Simulation summary

Task: estimate the PBEsol+DMFT result for the (110) surface of Zr4TiN5 (space group I4/m) (5.0 Å film).
Answer: maximum dynamically screened moment of a d shell in the paramagnetic state 0.103 μ_B, maximum short-time (τ = 0) d-shell moment 1.430 μ_B and quasiparticle mass renormalisation 1.036

Q: What does HISS+SOC give for a (100)-oriented surface of Hg2Zn3S5 (space group Imm2) (7.8 Å thick film)?
A: The computed smallest valence-to-conduction band gap at the same k-point is 2.964 eV.

Q: What does vdW-DF3-opt2 give for a (100)-oriented surface of MgZnTe2 (space group Pna2_1) (11.4 Å thick film) (remark: doubtful: it includes the strain energy of another functional's geometry)?
A: The E_surf is 0.39 J m-2.

Task: estimate the DFT (r2SCAN) result for a neutral Al-site vacancy (site 2 of 3) in La2Cu3ZnAl4 (space group P-4m2) (30 atoms per supercell, pure elements as reference).
Answer: formation enthalpy 2.30 eV

Task: estimate the DFT (r2SCAN) result for Sb substituting for Si (site 2 of 2) in BaSrMg2Si2 (space group P4mm) (1 in 16).
Answer: unit cell dimension a 4.615 Å, lattice parameter c 7.699 Å, average bond length at the dopant site (4 nearest neighbors) 2.978 Å and volume change per atom 0.722 %

Task: estimate the PET-OMat-S (machine-learned potential) result for Ag-site Cd in Rb3KAg2P2 (space group Pm) (1-in-8 replacement).
Answer: substitutional energy 0.35 eV

Task: estimate the hybrid DFT (HSE06) result for O-site N (14-fold site) in Ba3GaO5 (space group I4/mcm) (1-in-20 replacement) (remark: doubtful: it includes the strain energy of another functional's geometry).
Answer: substitutional energy 5.12 eV

Q: What does hybrid DFT (HSE06) give for MgCd4S5 (space group I-4m2)?
A: The computed smallest valence-to-conduction band gap at the same k-point is 2.430 eV.

Task: estimate the hybrid DFT (HSE06) result for LaNiBi (space group F-43m).
Answer: computed smallest valence-to-conduction band gap at the same k-point 1.437 eV and hole effective mass (harmonic mean over directions) 0.169 m0

Task: estimate the DFT (r2SCAN) result for Rh2Pt (space group Pnma).
Answer: density of electronic states g(E) within roughly 0.4 eV on either side of the Fermi level 1.499 states/eV per atom

Task: estimate the HISS result for a (110)-oriented surface of Hf3Zr2C5 (space group I4/mmm) (9.3 Å thick film) (remark: doubtful: it includes the strain energy of another functional's geometry).
Answer: E_surf 1.89 J m-2

Task: estimate the DFT (r2SCAN) result for B substituting for Te in Nb3Te (space group Pm-3n) (1 in 8).
Answer: substitutional energy 1.56 eV

Q: What does DFT-PBEsol give for Hf5Rh4Zn (space group P4/mmm)?
A: The atomic volume is 17.0 Å3/atom.

Task: estimate the PET-OMAD-S (machine-learned potential) result for a neutral In-site vacancy (site 5 of 7) in In7P3As3Sb (space group Imm2) (28 atoms per supercell, pure elements as reference).
Answer: formation enthalpy 3.68 eV

Task: estimate the DFT-PBEsol result for a (11-20)-oriented surface of CaNi2Ga (space group P6_3/mmc) (10.2 Å thick film).
Answer: E_vac − EF 3.93 eV

Q: What does MACE-MPA-0+D3(BJ) (machine-learned potential) give for Hg substituting for Ga in In3GaSe4 (space group Pmm2) (1 in 4)?
A: The substitutional energy is 0.89 eV.

Q: What does DFT (r2SCAN) give for Sc substituting for Ti in Zn2TiO4 (space group P4322) (1 in 4)?
A: The computed widest band gap in the vicinity of the Fermi level is 2.689 eV and the computed E_LUMO − E_HOMO is 0.000 eV.
Experiment gives undoped Zn2TiO4 (cubic inverse spinel, Fd-3m) an optical gap of 3.56 eV (direct Tauc plot, phase assigned within multiphase powder, diffuse reflectance Tauc plot).

Task: estimate the DFT (r2SCAN) result for LaY14Zr (space group P4/mmm).
Answer: unit cell dimension a 7.192 Å and lattice parameter c 10.06 Å

Task: estimate the DFT (LDA) result for Au substituting for Si in hexagonal WSi2 (space group P6222) (1 in 18) (remark: doubtful: it includes the strain energy of another functional's geometry).
Answer: substitutional energy 1.33 eV

Task: estimate the DFT (r2SCAN) result for HfTe (space group P4/nmm).
Answer: density of electronic states g(E) within roughly 0.4 eV on either side of the Fermi level 0.598 states/eV per atom

Task: estimate the SOGGA result for W-site Cu in ZnWO4 (zinc tungstate) (space group P2/c) (1-in-4 replacement).
Answer: total magnetization of the cell 1.07 μ_B and highest spin moment of any atom 0.390 μ_B

Q: What does DFT (LDA) give for a neutral I self-interstitial in Ca2AgO6I (space group R3) (30 atoms per supercell, pure elements as reference) (remark: doubtful: it includes the strain energy of another functional's geometry)?
A: The formation enthalpy is 1.28 eV.

Task: estimate the hybrid DFT (HSE06) result for Si-site Cd in alpha-cristobalite silica (1-in-8 replacement) (remark: doubtful: the cell isn't fully relaxed).
Answer: computed widest band gap in the vicinity of the Fermi level 3.909 eV, computed E_LUMO − E_HOMO 2.115 eV, total magnetization of the cell 2 μ_B and highest spin moment of any atom 0.731 μ_B
In the lab, undoped SiO2 (amorphous, fused silica) shows a band gap of 8.9 eV.

Q: What does r2SCAN+D3(BJ)+SOC give for MgI2 (magnesium iodide) (space group P3m1)?
A: The atomic volume is 34.5 Å3/atom.
Experiment gives MgI2 (P-3m1) a volume of 34.18 Å³/atom (150 K, diffraction).